Computed values

1. Na12Au2CuAgO8 (Amm2), -3% biaxial strain in (001), no Poisson relaxation: DFT-PBE electron band mass 1.11 m₀
2. GeHf2N4 (R3m): HSE06@PBE calculated band gap 1.47 eV
3. Ge3C5 (P-43m): optB86b-vdW directionally averaged hole effective mass (harmonic mean) 0.535 m₀
4. Cd4SSe2Te (P3m1), biaxial ε_∥ = +1%, (0001) plane: DFT-HSE06 calculated smallest direct gap 0.681 eV
5. ordered In0.5Sc0.5N (P3m1): SevenNet-0 (machine-learned potential) elastic modulus C44 48.06 GPa
6. Sn2N2S (P63/mmc): PET-OMAD-S (machine-learned potential) (remark: without LO-TO splitting) highest Γ-point phonon frequency 568 cm-1
7. ordered AlAs0.75Sb0.25 (Cm), biaxial ε_∥ = +3%, (010) plane: GFN1-xTB (tight binding) volume per atom 23.4 Å3/atom
8. MoN (P63/mmc): DFT-PBEsol formation enthalpy -0.59 eV per atom; vs expt.: MoN (phase not stated): formation enthalpy = -17 kcal/mol
9. LaYSc2O6 (Cm): DFT-r2SCAN minimum first-shell coordination distance d_min of Y 2.216 Å, longest Y bond length in the first coordination shell 2.431 Å
10. Co3Ni3Cd2N2 (Pmmm): DFT-PBEsol a 3.731 Å, cell parameter along the b axis 3.790 Å, lattice parameter c 7.700 Å, ρ 9.236 g/cc, mean nearest-neighbour distance 2.042 Å
11. RbMnBr3 (P63/mmc), FM spin arrangement: DFT-PBE formation enthalpy -1.28 eV per atom
12. Mo2VWS8 (P-6m2): PBE+D3(BJ) D(E) averaged from about 0.4 eV below to about 0.4 eV above E_F 0.162 states/eV per atom, spin polarisation near the Fermi level -20.73 %, largest atomic spin magnetic moment 0.608 μ_B
13. Li2BiVO6 (P4/m): DFT-PBEsol volume per atom 11.2 Å3/atom
14. ordered InSe0.5S0.5, 2D slab: DFT-r2SCAN valence band maximum below the vacuum level 5.83 eV
15. Na4SiCO6 (C2): DFT-PBE electron band mass 0.56 m₀
16. Bi2ScAlO6 (P4/mmm): SevenNet-l3i5 (machine-learned potential) volume per atom 12.2 Å3/atom
17. GaAlO3 (R32), biaxial ε_∥ = +1%, (0001) plane: DFT-PBEsol volume per atom 9.3 Å3/atom
18. ordered Sn0.5Si0.5O2 (P21/c), biaxial ε_∥ = -1.2%, (001) plane: HSE06@PBE calculated smallest direct gap 4.228 eV
19. SbBr4 (Cmmm), using the SbI4 cell parameters: PBE+D3(BJ) D(E) averaged from about 0.4 eV below to about 0.4 eV above E_F 0.629 states/eV per atom
20. Hf5S2Se8 (P-3m1), +3% biaxial strain in the (0001) plane, other dimensions held: PBE+D3(BJ) (remark: doubtful) strain energy per atom 18.58 meV atom⁻¹
21. hcp Ru, -2.4% biaxial strain in (10-10), no Poisson relaxation: PW91 lowest optical-branch frequency at the BZ center (negative for an imaginary mode) 205.3 cm-1
22. Sr2TiSnO6 (P4/mmm), at 4 gigapascals: DFT-PBEsol calculated band gap 2.98 eV
23. ScLi2 (I4/mmm), using the ScAg2 cell parameters: DFT-r2SCAN D(E) averaged from about 0.2 eV below to about 0.2 eV above E_F 0.756 states/eV per atom, mean carrier speed at the Fermi energy 3.227 10⁵ m/s
24. In2GeHfO7 (Cm): MACE-MPA-0+D3(BJ) (machine-learned potential) formation enthalpy -2.28 eV per atom
25. InAl2AsSb2 (Cm): DFT-PBE directionally averaged hole effective mass (harmonic mean) 0.094 m₀
26. WC-type NbN (P-6m2), biaxial ε_∥ = -1.5%, (0001) plane: DFT-r2SCAN (0001) out-of-plane strain 0.536 %
27. Pb2Si (Imm2), +1.5% [100] uniaxial strain: DFT-PBE D(E) averaged from about 0.2 eV below to about 0.2 eV above E_F 0.219 states/eV per atom, strain energy per atom 0.544 meV atom⁻¹, uniaxial tensile stress (negative in compression) 0.350 GPa
28. ordered In0.5Ga1.5O3 (Cm), -3% [100] uniaxial strain: DFT-PBE volume per atom 11.8 Å3/atom
29. TaWO4 (Cmmm): DFT-PBE (remark: doubtful) D(E) averaged from about 0.2 eV below to about 0.2 eV above E_F 0.443 states/eV per atom
30. ordered NaCl0.5Br0.5 (R-3m), using the Ag2ClBr cell parameters: DFT (LDA) elastic modulus C33 57.18 GPa, elastic modulus C44 30.07 GPa, Poisson's ratio (Voigt–Reuss–Hill average) 0.300, aggregate compressional wave velocity V_P 4.584 km/s, transverse acoustic velocity v_T in polycrystalline form 2.450 km/s, elastic Debye temperature θ_D 297.9 K
31. rock-salt ZrN (Fm-3m): DFT-PBE bulk elastic modulus 250 GPa; vs expt.: bulk modulus = 216 GPa (single crystal, from measured single-crystal elastic constants)
32. Cu2InAlO4 (P-3m1), -1.5% [0001] uniaxial strain: DFT-PBE mean transverse normal strain 0.578 %